formula & symmetry & case & lab value & functional & remark & result \\
\hline
tetragonal rutile SnO$_2$ & - & +3.6% biaxial strain in the (110) plane & unstrained SnO2 (P42/mnm): thermal conductivity 30.3 W/(m K) (ceramic, 311 K, 98% SnO2, bulk density 6.62 g/cm3), thermal conductivity 98 W/(m K) (along c, 300 K); unstrained SnO2 (rutile, P42/mnm): thermal conductivity 55 W/(m K) (in the basal plane) & PET-OMat-S (machine-learned potential) & - & mean lattice thermal conductivity at 300 K 19.09 W/(m K); lattice thermal conductivity across the c axis at 300 K 16.75 W/(m K); lattice thermal conductivity along the c axis at 300 K 23.79 W/(m K); mean lattice thermal conductivity at 300 K with a single isotope of each element 19.68 W/(m K) \\
TiTe & Pnma & - & TiTe (P63/mmc): volume 20.34 Å³/atom (diffraction) & optB86b-vdW & - & volume 21.2 Å³/atom \\
Ag$_4$Ta$_2$AsPO$_{12}$ & P1 & - & - & r2SCAN & - & mean electron mass 0.61 m_e \\
Pb$_2$SnBr$_6$ & R$\bar{3}$m & - & - & rVV10 & - & lowest optical phonon at the zone centre (negative if imaginary) 17.53 cm⁻¹ \\
In2TeSSe & Cc & - & - & PBEsol & - & calculated smallest direct gap 1.379 eV \\
rock-salt AgCl & Fm$\bar{3}$m & -0.8% uniaxial strain along [111] & unstrained AgCl (Fm-3m): band gap 3.2 eV (298 K) & RS-DDH & - & calculated band gap 2.87 eV \\
Pd5Ni & P4/mmm & - & - & PET-OMat-S (machine-learned potential) & - & energy of formation 0.00 eV/atom \\
KNa$_2$As & Fm$\bar{3}$m & - & - & PBEsol & - & lowest optical phonon at the zone centre (negative if imaginary) 98.08 cm⁻¹; mean lattice thermal conductivity at 300 K 0.827 W/(m K); mean lattice thermal conductivity at 300 K with a single isotope of each element 0.827 W/(m K) \\
RuRh$_3$Al$_4$ & P4/mmm & - & - & PET-OMAD-S (machine-learned potential) & - & energy of formation -1.01 eV/atom \\
ordered Mg$_{0.25}$Hg$_{0.75}$S$_{0.25}$Se$_{0.5}$Te$_{0.25}$ & Cm & +2.4% biaxial strain in the (100) plane & - & r2SCAN & - & longest distance from Te to its first shell of neighbours 2.838 Å; strain normal to the (100) plane -2.082 % \\
ZnSb$_2$Te & R3m & - & - & r2SCAN+D3(BJ) & - & lattice constant a 4.240 Å; lattice constant c 23.89 Å; density 5.847 g/cm³; mean distance to the nearest neighbour 2.698 Å \\
Ca$_2$MnSeO$_6$ & I4/m & - & - & PBEsol+DMFT & not the ground state & calculated band gap 0.75 eV \\